At the SOGGA level, In4P3Sb (Amm2) (-0.75% biaxial strain in the (100) plane) shows a volume of 27.0 Å³/atom.

According to PBEsol, hexagonal titanium(II) selenide (P6̄m2, #187) has a volume of 16.5 Å³/atom. Experimentally, TiSe (P63/mmc) has a volume of 17.06 Å³/atom (diffraction).

According to rVV10, monoclinic C₃IN (P2₁/m, #11) (at 1.5 GPa) has a volume of 18.6 Å³/atom.

According to PBEsol, GaAl3N3P (Amm2) (at 15 GPa) has a volume of 11.7 Å³/atom.

According to r²SCAN0, AgHg2AlTe4 (I-42m) (at 1.5 GPa) has a volume of 31.5 Å³/atom.

According to HSE06, rhombohedral ZrNb₃C₃ (R3m, #160) has a volume of 12.8 Å³/atom.

According to vdW-DF2, monoclinic ZnN₂F₂ (C2/m, #12) has a volume of 14.8 Å³/atom.

At the LDA level, orthorhombic InGa₂N₃ (Imm2, #44) shows a volume of 12.3 Å³/atom.

According to r²SCAN-L, tetragonal MoPtAl₂ (P4/mmm, #123) (-3% biaxial strain in the (001) plane) has a volume of 14.5 Å³/atom.

According to PET-OMat-S+D3(BJ) (machine-learned potential), Al3BP3As (Pmm2) has a volume of 18.3 Å³/atom.

According to PBEsol, tetragonal Hf₂CO (P4/mmm, #123) has a volume of 11.8 Å³/atom.

According to PET-OMAD-S (machine-learned potential), hexagonal ScGa₂ (P6/mmm, #191) has a volume of 17.1 Å³/atom. When ScGa2 (Imma) is measured, the volume is 18.06 Å³/atom (diffraction).